cubic Sr2TiFeO6 (Fm-3m), +3% uniaxial strain along [110], other dimensions held by SCAN (remark: doubtful: the run may have ended in a false, metastable or unconverged electronic or spin state) => electronic density of states near the Fermi level (within about 0.2 eV) 0.323 states/eV per atom, spin polarization P close to the Fermi level -14.84 %, maximum site-projected spin moment 2.413 μ_B
HfSSe, isolated sheet by RPBE => valence band maximum below the vacuum level 5.84 eV
trigonal WNb2C3 (P-3m1), -2% biaxial strain in the (0001) plane by PBE => calculated bandgap 0.00 eV
SnSi3Ge4 (Amm2), +2.4% biaxial strain in the (010) plane, other dimensions held by PBE => E_strain 12.84 meV/atom, mean in-plane normal stress in the tension-positive convention 3.450 GPa
Zr2CoCu (Pm), +0.75% uniaxial strain along [001] by r²SCAN => electronic density of states near the Fermi level (within about 0.2 eV) 0.787 states/eV per atom, ⟨vF⟩ 2.506 10⁵ m/s
cubic Li3In (Fm-3m) by PBE => electronic density of states near the Fermi level (within about 0.2 eV) 0.404 states/eV per atom, ⟨vF⟩ 8.397 10⁵ m/s, VRH shear modulus G 14.67 GPa, E_VRH 36.80 GPa, C11 32.63 GPa, C12 21.11 GPa
WC-type NbN (P-6m2), +3% biaxial strain in the (0001) plane, other dimensions held by optB88-vdW => electronic density of states near the Fermi level (within about 0.2 eV) 0.130 states/eV per atom
trigonal WHfS3Se (P3m1), on the lattice of WTiS3Se by PBE => calculated bandgap 0.00 eV
cubic Sr2ZrPbO6 (Fm-3m) by optB88-vdW => mh* (harmonic average over directions) 1.305 m_e
β-LiAl (Fd-3m), +2% uniaxial strain along [001] by PBE => electronic density of states near the Fermi level (within about 0.2 eV) 0.173 states/eV per atom, ⟨vF⟩ 5.793 10⁵ m/s, E_strain 0.622 meV/atom, uniaxial stress (+ tensile, − compressive) 0.685 GPa
orthorhombic SeBr (Aea2) by rev-vdW-DF2 (remark: doubtful) => mh* (harmonic average over directions) 1.347 m_e
In2AsSb (P3m1) by PET-OMat-S (machine-learned potential) => C44 16.83 GPa
rhombohedral InGaO3 (R3c), +3% biaxial strain in the (11-20) plane, other dimensions held by PBE (remark: doubtful) => mh* (harmonic average over directions) 1.610 m_e, E_strain 19.14 meV/atom
rhombohedral MnS (R-3m) by vdW-DF-cx => volume 16.2 Å³/atom; vs measured: MnS (F-43m): volume 21.95 Å³/atom (diffraction)
CdTe by rSCAN => volume 35.0 Å³/atom; vs measured: volume 34.01 Å³/atom (diffraction)
monoclinic HfTiO4 (P21), -1% uniaxial strain along [100] by PBE (remark: doubtful) => me* 2.10 m_e
Hf2SnS3Se3, isolated sheet, +3% biaxial strain in its plane by PBE => mh* (harmonic average over directions) 0.264 m_e, E_strain 17.23 meV/atom, mean in-plane 2D stress (positive = tensile) 2.171 N/m
hexagonal Be2GaN2Cl (P-6m2) by PBEsol => calculated direct gap Eg,dir 1.088 eV
trigonal Co10NiAg (P3m1) by EAM (force field) => VRH shear modulus G 58.20 GPa, E_VRH 156.6 GPa, C11 242.5 GPa, C12 143.8 GPa, C13 110.9 GPa, C33 304.0 GPa
orthorhombic Ag5Cl3I2 (Immm), +1% biaxial strain in the (001) plane by PBEsol => volume 23.0 Å³/atom
hexagonal CrNbSe4 (P-6m2) by rVV10 (remark: doubtful) => lattice parameter a 3.389 angstrom, c-axis lattice parameter 12.83 angstrom, density 5.997 g/cm3, mean NN distance 2.554 angstrom
tetragonal Zn3SeTe2 (I-4m2), +2.4% uniaxial strain along [001], other dimensions held by rev-vdW-DF2 => mh* (harmonic average over directions) 0.169 m_e
GdN (Fm-3m), at 12 GPa by HSE06 => maximum site-projected spin moment 6.880 μ_B; vs measured: GdN (Fm-3m): ordered moment 7 μB (film, 79.4 nm, for Gd, SQUID saturation magnetisation)
V2Se3Te, isolated sheet, -2.4% biaxial strain in its plane by PBEsol (remark: doubtful) => work function Φ 4.89 eV
cubic La3Al (Pm-3m) by PBEsol => enthalpy of formation -0.20 eV per atom
cubic Hf3Sn (Fm-3m) by PBE (remark: doubtful: the cell is unstable against strain in DFT) => C11 80.47 GPa, C12 114.5 GPa, C44 50.23 GPa
Sc2SSeTe, isolated sheet by HSE03 (remark: doubtful) => E_vac − E_CBM 4.21 eV
WSeTe, isolated sheet, +4.8% biaxial strain in its plane by r²SCAN => mean NN distance 2.646 angstrom, separation of the outermost nuclei along the surface normal 3.346 angstrom, shortest Se–neighbor distance in the first coordination shell 2.596 angstrom, distance from Se to its farthest first-shell neighbor 2.596 angstrom
cubic ZrSiO4 (F-43m) by PBEsol => K0 108 GPa; vs measured: ZrSiO4 (zircon, I41/amd): bulk modulus 227 GPa (single crystal, 298 K, assumed K' of 6.5; data considered anomalous, high-pressure X-ray diffraction)
cubic GeHfO3 (Pm-3m) by SevenNet-l3i5 (machine-learned potential) => volume 13.7 Å³/atom
Sr2HfRuO6 (C2/m), +2% biaxial strain in the (001) plane by PBE => electronic density of states near the Fermi level (within about 0.2 eV) 0.288 states/eV per atom, spin polarization P close to the Fermi level -99.01 %, maximum site-projected spin moment 1.403 μ_B, E_strain 7.821 meV/atom, mean in-plane normal stress in the tension-positive convention 4.899 GPa
TiNbP2 (P-6m2), at 6 GPa by r²SCAN => electronic density of states near the Fermi level (within about 0.2 eV) 0.603 states/eV per atom, ⟨vF⟩ 3.963 10⁵ m/s